With PBEsol, Reuss's bound at 300 K, we obtain for YRu2Si2 (space group I4/mmm, no. 139) a PBEsol-calculated K_Reuss at room temperature of 157.5 GPa. With r2SCAN+rVV10, we obtain for antimony(III) oxide fluoride (SbOF) (space group P21, no. 4) a calculated direct band gap of 3.82 eV. Calculations on Ba2Bi3 (space group Immm, no. 71) with r2SCAN+rVV10 yield a solar absorptivity of a planar surface of 52 %, a negative of the ratio of the real to the imaginary part of the permittivity at 532 nm of 0.00, a reflectance at 532 nm of 50 %, a visible light transmission (VLT) at 10 nm film thickness of 32 % and a polarised reflectance contrast ΔR at 532 nm of 23 points. Calculations on AgTa4S8 (space group Pm, no. 6) with r2SCAN+rVV10 yield a volume per atom of 19.6 Å³ per atom. Calculations on Rb3(NO2)I2 (space group C2) with r2SCAN+rVV10 yield a formation energy from the elements of -1.36 eV per atom. Calculations on potassium antimony hexafluoride (KSbF6) (space group R-3, no. 148) with r2SCAN+rVV10 yield a crystallographic density Dx of 4.02 g/cc, a ΔE vs. competing phases of -247 meV per atom and a cohesive energy of 3.95 eV per atom. As measured, KSbF6 (cubic, Ia-3) has a density of 3.457 g/cm³. Calculations on CsGaS2-mC16 (space group C2/c) with r2SCAN+rVV10 yield a crystallographic density Dx of 3.67 g/cc, a ΔE vs. competing phases of 26 meV per atom and a cohesive energy of 3.75 eV per atom. With r2SCAN, we obtain for In2WN4 (space group Fd-3m, no. 227) a volume per atom of 12.8 Å³ per atom. Calculations on CaPdGeSi2 (space group I4mm) with PBEsol yield a volume per atom of 18.1 Å³ per atom. With r2SCAN, we obtain for calcium subnitride (Ca2N) (space group P-3m1, no. 164) a ΔE vs. competing phases of -77 meV per atom. Calculations on ZrPdCuBi (space group F-43m, no. 216) with r2SCAN yield a formation energy from the elements of -0.17 eV per atom. Calculations on BaMn2Sb2 (space group P-3m1) with HSE06 yield a calculated band gap Eg of 0.80 eV. Experimentally, BaMn2Sb2 (tetragonal ThCr2Si2-type, I4/mmm) has a band gap of 0.41 eV (four-probe electrical resistivity).